PET-MAD-S 1.6 (machine-learned potential) run on BaSrAuGe in R3m finished: elastic modulus C44 = 2.55 GPa, Hill-averaged Poisson ratio = 0.270
PET-OMAD-S (machine-learned potential) run on CdHgZn2S4 in I-4 finished: elastic modulus C44 = 34.61 GPa, Hill-averaged Poisson ratio = 0.339, aggregate compressional wave velocity VP = 4.291 km s⁻¹, polycrystalline transverse sound velocity = 2.118 km s⁻¹, elastic-constant Debye temperature TD = 253.1 K
PET-MAD-S 1.6 (machine-learned potential) run on LaY2In in P4/mmm finished: elastic modulus C44 = 33.83 GPa, Hill-averaged Poisson ratio = 0.312, aggregate compressional wave velocity VP = 3.358 km s⁻¹, polycrystalline transverse sound velocity = 1.755 km s⁻¹, elastic-constant Debye temperature TD = 185.5 K
BLYP run on NbNiCuIn in F-43m finished: elastic modulus C44 = 65.11 GPa, Hill-averaged Poisson ratio = 0.373, aggregate compressional wave velocity VP = 4.851 km s⁻¹, polycrystalline transverse sound velocity = 2.182 km s⁻¹, elastic-constant Debye temperature TD = 292.0 K
SevenNet-l3i5 (machine-learned potential) run on CaLaSe2 in R-3m finished: elastic modulus C44 = 40.79 GPa, Hill-averaged Poisson ratio = 0.293, aggregate compressional wave velocity VP = 4.206 km s⁻¹, polycrystalline transverse sound velocity = 2.277 km s⁻¹, elastic-constant Debye temperature TD = 250.9 K
vdW-DF-cx run on ZnIn2Se4 in R3m finished: elastic modulus C44 = 7.45 GPa, Hill-averaged Poisson ratio = 0.382
SevenNet-l3i5 (machine-learned potential) run on MgY2GeO6 in R-3 finished: elastic modulus C44 = 45.46 GPa, Hill-averaged Poisson ratio = 0.307, aggregate compressional wave velocity VP = 6.048 km s⁻¹, polycrystalline transverse sound velocity = 3.190 km s⁻¹, elastic-constant Debye temperature TD = 471.7 K
PET-OMAD-S (machine-learned potential) run on GaAl2PBi2 in P3m1 finished: elastic modulus C44 = 20.82 GPa, Hill-averaged Poisson ratio = 0.309, aggregate compressional wave velocity VP = 3.656 km s⁻¹, polycrystalline transverse sound velocity = 1.921 km s⁻¹, elastic-constant Debye temperature TD = 211.3 K
PET-MAD-S 1.6 (machine-learned potential) run on TiTaNb4N6 in P-6m2 finished: elastic modulus C44 = 173.1 GPa, Hill-averaged Poisson ratio = 0.197, aggregate compressional wave velocity VP = 7.392 km s⁻¹, polycrystalline transverse sound velocity = 4.540 km s⁻¹, elastic-constant Debye temperature TD = 681.6 K
HSE06 run on YMn2Ga2 in I4/mmm (remark: not the ground state) finished: elastic modulus C44 = 49.19 GPa, max. atomic spin moment ms = 4.293 μB
PET-MAD-S 1.6+D3(BJ) (machine-learned potential) run on MgAl2Te4 in R-3m finished: elastic modulus C44 = 10.85 GPa, Hill-averaged Poisson ratio = 0.278
PET-OMat-S (machine-learned potential) run on CdNi2AuN in P4/mmm finished: elastic modulus C44 = 9.82 GPa, Hill-averaged Poisson ratio = 0.403
PET-OMat-S+D3(BJ) (machine-learned potential) run on Cs2TaSBr5 in I4mm finished: elastic modulus C44 = 7.60 GPa, Hill-averaged Poisson ratio = 0.280, aggregate compressional wave velocity VP = 2.127 km s⁻¹, polycrystalline transverse sound velocity = 1.176 km s⁻¹, elastic-constant Debye temperature TD = 120.3 K
PET-OMAD-S+D3(BJ) (machine-learned potential) run on LiPbAs in P4/nmm finished: elastic modulus C44 = 16.01 GPa, Hill-averaged Poisson ratio = 0.297, aggregate compressional wave velocity VP = 3.193 km s⁻¹, polycrystalline transverse sound velocity = 1.716 km s⁻¹, elastic-constant Debye temperature TD = 209.1 K
MACE-MPA-0 (machine-learned potential) run on Sc3Pd2Ru in P4/mmm finished: elastic modulus C44 = 46.98 GPa, Hill-averaged Poisson ratio = 0.319, aggregate compressional wave velocity VP = 4.994 km s⁻¹, polycrystalline transverse sound velocity = 2.575 km s⁻¹, elastic-constant Debye temperature TD = 330.3 K
PET-OMat-S (machine-learned potential) run on Cu3AsTe4 in I-42m finished: elastic modulus C44 = 20.79 GPa, Hill-averaged Poisson ratio = 0.366, aggregate compressional wave velocity VP = 3.511 km s⁻¹, polycrystalline transverse sound velocity = 1.612 km s⁻¹, elastic-constant Debye temperature TD = 179.9 K
PET-MAD-S 1.6 (machine-learned potential) run on In4Se3 in R-3m finished: elastic modulus C44 = 19.85 GPa, Hill-averaged Poisson ratio = 0.314, aggregate compressional wave velocity VP = 3.285 km s⁻¹, polycrystalline transverse sound velocity = 1.711 km s⁻¹, elastic-constant Debye temperature TD = 191.8 K [experiment: In4Se3 (Pnnm): Poisson's ratio = 0.25 (powder, ultrasonic sound velocities), longitudinal speed of sound = 3.15 km/s (polycrystal, ultrasonic measurement), transverse speed of sound = 1.81 km/s (polycrystal, ultrasonic measurement), Debye temperature = 198 K (from elastic constants, ultrasonic pulse-echo)]
PET-OMat-S (machine-learned potential) run on Pt2Cu2Al in I4/mmm finished: elastic modulus C44 = 89.46 GPa, Hill-averaged Poisson ratio = 0.341, aggregate compressional wave velocity VP = 4.388 km s⁻¹, polycrystalline transverse sound velocity = 2.153 km s⁻¹, elastic-constant Debye temperature TD = 300.8 K
MACE-MPA-0 (machine-learned potential) run on HfRuRh2B in P4/mmm finished: elastic modulus C44 = 101.4 GPa, Hill-averaged Poisson ratio = 0.301, aggregate compressional wave velocity VP = 5.737 km s⁻¹, polycrystalline transverse sound velocity = 3.063 km s⁻¹, elastic-constant Debye temperature TD = 423.8 K
PET-OMAD-S (machine-learned potential) run on In2Al5P3As4 in R3m finished: elastic modulus C44 = 29.88 GPa, Hill-averaged Poisson ratio = 0.285, empirical Vickers hardness estimate = 5.189 GPa, aggregate compressional wave velocity VP = 5.439 km s⁻¹, polycrystalline transverse sound velocity = 2.981 km s⁻¹, elastic-constant Debye temperature TD = 346.8 K
SevenNet-0 (machine-learned potential) run on Rh2PdSi2 in P4/mbm finished: elastic modulus C44 = 30.22 GPa, Hill-averaged Poisson ratio = 0.421, aggregate compressional wave velocity VP = 5.332 km s⁻¹, polycrystalline transverse sound velocity = 1.973 km s⁻¹, elastic-constant Debye temperature TD = 278.2 K
PBEsol run on B3P2Sb in P3m1 finished: elastic modulus C44 = 104.7 GPa, Hill-averaged Poisson ratio = 0.181, empirical Vickers hardness estimate = 17.02 GPa, aggregate compressional wave velocity VP = 8.119 km s⁻¹, polycrystalline transverse sound velocity = 5.065 km s⁻¹, elastic-constant Debye temperature TD = 695.8 K
PBEsol run on Ir2CuTa in Fm-3m finished: elastic modulus C44 = 164.6 GPa, Hill-averaged Poisson ratio = 0.400
PET-OMat-S (machine-learned potential) run on YZrTi2P2 in I4mm finished: elastic modulus C44 = 83.47 GPa, Hill-averaged Poisson ratio = 0.240, aggregate compressional wave velocity VP = 6.377 km s⁻¹, polycrystalline transverse sound velocity = 3.728 km s⁻¹, elastic-constant Debye temperature TD = 472.8 K